First-principles data

Q: What does hybrid DFT (HSE06) give for Dy2O2Te (space group C2/c)?
A: The atomic volume is 19.2 Å³ per atom.
In experiments on Dy2O2Te (I4/mmm), the volume is 19.09 Å³/atom (diffraction).

Q: What does DFT (r2SCAN) give for Li4Be2P2S (space group I4/mmm)?
A: The formation enthalpy is -0.91 eV per atom.

Q: What does DFT (r2SCAN) give for LiCeCu2P2 (space group P-3m1)?
A: The formation enthalpy is -0.88 eV per atom.

Q: What does hybrid DFT (HSE06) give for Ag2MgGeTe4 (space group I-4)?
A: The calculated band gap E_g is 1.12 eV.

Q: What does r²SCAN, of the electrons alone, at long wavelengths give for Ca2ScAsO6 (space group P2_1/c)?
A: The refraction index is 2.003 and the birefringence δ is 0.007.

Task: estimate the DFT (r2SCAN) result for Mg2PdPt4Zn3 (space group Pmm2).
Answer: formation enthalpy -0.74 eV per atom

Q: What does r²SCAN+rVV10 give for GaO(OH) (space group R3m)?
A: The atomic volume is 8.7 Å³ per atom.
In experiments on GaO(OH) (Pnma), the volume is 8.22 Å³/atom (293 K, diffraction).

Q: What does r²SCAN, of the electrons alone, at long wavelengths give for Rb2HfF6 (space group P-3m1)?
A: The refraction index is 1.460 and the birefringence δ is 0.016.